First-principles data

alpha-cristobalite SiO2 (space group P41212) by non-SCC DFTB (tight binding) → volume 13.5 Å³ per atom [observed: volume = 14.35 Å³/atom (diffraction)]
Sn$_{2}$GeC (space group No. 115) by SevenNet-l3i5 (machine-learned potential) → volume 22.3 Å³ per atom
GaAlO$_{3}$ (space group No. 31) by DFT-PBEsol → volume 14.1 Å³ per atom
TiSnS$_{2}$Se$_{2}$ (space group No. 12) by DFT (LDA) → volume 21.4 Å³ per atom